DFT results

compound  symmetry  case  observed  functional  remark  result
In2GaN3  P3m1  -  -  GGA-PBEsol  -  shear modulus (Hill average) 61.25 GPa; Young's modulus (Hill average) 161.3 GPa; elastic constant C11 240.9 GPa; elastic constant C12 100.1 GPa; elastic constant C13 87.08 GPa; elastic constant C33 291.2 GPa
LuGaAl2O6  R3  -  -  GGA-PBE  -  shear modulus (Hill average) 87.93 GPa; Young's modulus (Hill average) 227.3 GPa; elastic constant C11 343.6 GPa; elastic constant C12 153.3 GPa; elastic constant C13 95.15 GPa
RuW7  Im-3m  -  -  SevenNet-l3i5 (machine-learned potential)  -  shear modulus (Hill average) 91.24 GPa; Young's modulus (Hill average) 250.1 GPa; elastic constant C11 415.8 GPa; elastic constant C12 275.3 GPa; elastic constant C44 108.7 GPa
RuNiSi4  R-3m  -  -  MACE-MPA-0 (machine-learned potential)  -  shear modulus (Hill average) 18.15 GPa; Young's modulus (Hill average) 52.40 GPa; elastic constant C11 172.1 GPa; elastic constant C12 139.0 GPa; elastic constant C13 135.7 GPa; elastic constant C33 234.9 GPa
MoN  P63/mmc  -  MoN (P63mc): shear modulus 190 GPa (ultrasonic sound velocities)  PET-OMat-S (machine-learned potential)  -  shear modulus (Hill average) 203.1 GPa; Young's modulus (Hill average) 511.9 GPa; elastic constant C11 581.8 GPa; elastic constant C12 227.2 GPa; elastic constant C13 216.2 GPa; elastic constant C33 737.9 GPa
IrCo3Si4  R3  -  -  MACE-MPA-0 (machine-learned potential)  -  shear modulus (Hill average) 115.4 GPa; Young's modulus (Hill average) 300.2 GPa; elastic constant C11 396.9 GPa; elastic constant C12 165.7 GPa; elastic constant C13 176.5 GPa; elastic constant C33 435.8 GPa
In4TeSeS2  P3m1  -  -  MACE-MPA-0+D3(BJ) (machine-learned potential)  -  shear modulus (Hill average) 12.17 GPa; Young's modulus (Hill average) 32.14 GPa; elastic constant C11 60.31 GPa; elastic constant C12 22.02 GPa; elastic constant C13 13.85 GPa; elastic constant C33 50.62 GPa
rhombohedral Sb  -  -  shear modulus 19.719 GPa (wire), Young's modulus 77.9 GPa (as-cast), C11 99.4 GPa (single crystal, 298 K), C12 30.9 GPa (single crystal, 298 K), C13 26.4 GPa (single crystal, ultrasonic pulse echo), C33 45 GPa (single crystal, 295 K)  SevenNet-l3i5 (machine-learned potential)  -  shear modulus (Hill average) 15.76 GPa; Young's modulus (Hill average) 41.57 GPa; elastic constant C11 65.53 GPa; elastic constant C12 27.80 GPa; elastic constant C13 29.29 GPa; elastic constant C33 45.97 GPa
CaPd5  P6/mmm  on the lattice of CaCu5  -  CHGNet 0.3.0 (machine-learned potential)  -  shear modulus (Hill average) 88.08 GPa; Young's modulus (Hill average) 241.4 GPa; elastic constant C11 355.3 GPa; elastic constant C12 231.9 GPa; elastic constant C13 286.0 GPa; elastic constant C33 634.4 GPa
Fe2Co3Au3  P4mm  -  -  EAM (force field)  doubtful: it relaxed to a cell whose proportions differ from the given one's by over 8%  shear modulus (Hill average) 43.40 GPa; Young's modulus (Hill average) 120.1 GPa; elastic constant C11 245.9 GPa; elastic constant C12 126.3 GPa; elastic constant C13 164.4 GPa; elastic constant C33 171.3 GPa
CsCl-type CsAu  -  -  -  r2SCAN+rVV10  -  shear modulus (Hill average) 9.17 GPa; Young's modulus (Hill average) 23.28 GPa; elastic constant C11 24.62 GPa; elastic constant C12 12.90 GPa; elastic constant C44 12.39 GPa
Cs2PbZnBr6  P4/mmm  -  -  PET-OMat-S (machine-learned potential)  -  shear modulus (Hill average) 8.07 GPa; Young's modulus (Hill average) 21.25 GPa; elastic constant C11 39.04 GPa; elastic constant C12 8.20 GPa; elastic constant C13 9.86 GPa; elastic constant C33 39.92 GPa
BiSb  Fm-3m  -  -  LDA  -  shear modulus (Hill average) 26.25 GPa; Young's modulus (Hill average) 68.65 GPa; energy relative to the P21/m structure 33.93 meV/atom
TaVTe2  R-3m  -  -  SevenNet-l3i5 (machine-learned potential)  doubtful: it relaxed to a cell whose proportions differ from the given one's by over 8%  shear modulus (Hill average) 17.91 GPa; Young's modulus (Hill average) 50.65 GPa; elastic constant C11 125.1 GPa; elastic constant C12 66.80 GPa; elastic constant C13 92.96 GPa; elastic constant C33 142.5 GPa
BP  P63/mmc  -  BP (F-43m): shear modulus 136 GPa, Young's modulus 324 GPa  optB88-vdW  -  shear modulus (Hill average) 47.30 GPa; Young's modulus (Hill average) 116.2 GPa; elastic constant C11 398.2 GPa; elastic constant C12 103.7 GPa; elastic constant C13 0.01 GPa; elastic constant C33 30.82 GPa
ZnSe  F-43m  keeping the ZnS lattice  unstrained ZnSe (F-43m): shear modulus 29.1 GPa, Young's modulus 70.3 GPa (polycrystal, CVD material), C11 82.6 GPa (298 K); unstrained ZnSe (cubic, F-43m): C44 39.84 GPa (single crystal, 300 K, ultrasonic); unstrained ZnSe (zinc blende, F-43m): C12 52.4 GPa  PW91  -  shear modulus (Hill average) 25.40 GPa; Young's modulus (Hill average) 70.79 GPa; elastic constant C11 129.6 GPa; elastic constant C12 101.2 GPa; elastic constant C44 37.49 GPa
Ga2SeS  P-3m1  -  -  revPBE+D3(BJ)  -  shear modulus (Hill average) 22.51 GPa; Young's modulus (Hill average) 56.28 GPa; elastic constant C11 94.00 GPa; elastic constant C12 24.28 GPa; elastic constant C13 13.35 GPa
ZrCu2Cd  Fm-3m  -  -  MACE-MPA-0 (machine-learned potential)  -  shear modulus (Hill average) 50.45 GPa; Young's modulus (Hill average) 131.7 GPa; elastic constant C11 150.3 GPa; elastic constant C12 94.12 GPa; elastic constant C44 74.65 GPa; Poisson's ratio (Hill average) 0.305
CdZnSe2  P3m1  -  -  Stillinger-Weber (force field)  -  shear modulus (Hill average) 30.09 GPa; Young's modulus (Hill average) 77.38 GPa; energy relative to the R3m structure 0.00 meV/atom; Poisson's ratio (Hill average) 0.286; longitudinal speed of sound in a polycrystal 4.250 km/s; transverse speed of sound in a polycrystal 2.327 km/s
GaAlAsSb  P3m1  -  -  MACE-MPA-0 (machine-learned potential)  -  shear modulus (Hill average) 28.64 GPa; Young's modulus (Hill average) 73.79 GPa; elastic constant C11 97.29 GPa; elastic constant C12 41.51 GPa; elastic constant C13 32.05 GPa; elastic constant C33 117.0 GPa
In2TeSe  R3m  -  -  PET-OMat-S+D3(BJ) (machine-learned potential)  -  shear modulus (Hill average) 14.16 GPa; Young's modulus (Hill average) 35.70 GPa; elastic constant C11 55.65 GPa; elastic constant C12 19.95 GPa; elastic constant C13 11.50 GPa; elastic constant C33 35.13 GPa
CaTi2ZrO6  Fm-3m  -  -  SevenNet-l3i5 (machine-learned potential)  -  shear modulus (Hill average) 68.63 GPa; Young's modulus (Hill average) 182.7 GPa; elastic constant C11 348.3 GPa; elastic constant C12 95.63 GPa; elastic constant C44 44.48 GPa
Bi2TeSe  P3m1  -  -  PET-OMat-S+D3(BJ) (machine-learned potential)  -  shear modulus (Hill average) 18.40 GPa; Young's modulus (Hill average) 48.12 GPa; elastic constant C11 68.02 GPa; elastic constant C12 26.08 GPa; elastic constant C13 32.82 GPa; elastic constant C33 56.19 GPa
Ga2AlP2Sb  P3m1  -  -  GGA-PBE  -  shear modulus (Hill average) 39.09 GPa; Young's modulus (Hill average) 97.47 GPa; elastic constant C11 121.3 GPa; elastic constant C12 38.67 GPa; elastic constant C13 30.41 GPa; elastic constant C33 135.8 GPa